First-principles data

Formula  Symmetry  Case  Functional  Remark  Result  experiment
ScGaN2  R-3m, No. 166  (11-20)-oriented surface, film thickness 4.7 Å  LDA  -  E_vac − E_VBM 4.2 eV  -
HfSSe  P3m1, No. 156  two-dimensional (2D) nanosheet, 3L  CHGNet 0.3.0+D3(BJ) (machine-learned potential)  -  energy of cleavage 0.5 J m⁻²  -
B33 ZrNi  Cmcm, No. 63  -  PBEsol  -  average volume per atom 16 A^3/atom  volume 16.65 Å³/atom (diffraction)
Sn3N4  P31c, No. 159  bismuth on the tin site (site 1 of 2), on 1 of 12 sublattice sites  PBEsol  doubtful  cell spin magnetic moment 0.387 μB; maximum atom-resolved spin moment 0.079 μB  -
Hf3ZrS4Se4  Pm, No. 6  two-dimensional (2D) nanosheet, 2L  HSE06  -  EA 5.0 eV  -
SnGeTeSe  Cm  -  B3LYP  -  computed Eg 1.1 eV  -
WMo3  P4/mmm, No. 123  (110)-oriented surface, film thickness 4.5 Å  PBE  -  work function Φ 4.4 eV  -
TaNbC2  P-6m2  (11-20) surface, 9.2 Å film  PBE  -  work function Φ 4.1 eV  -
TaVC  P3m1  O substituting for C, 1 in 9  PBE  -  a 3.027 Å; cell parameter along the c axis 4.724 Å; average of the 6 shortest interatomic distances from the doping site 2.157 Å; relative variation of the volume per atom -0.285 %  -
Ge3SSeTe  -  two-dimensional (2D) nanosheet  r2SCAN  doubtful  EA 5.5 eV  -
zinc-blende GaAs  F-43m  Bi substituting for As, 1 in 16  PBEsol  -  a 5.703 Å; average of the 4 shortest interatomic distances from the doping site 2.650 Å; relative variation of the volume per atom 2.148 %  -
B2NP  R3m, No. 160  (11-20)-oriented surface, film thickness 5.8 Å  PBEsol  -  E_vac − E_VBM 5.4 eV  -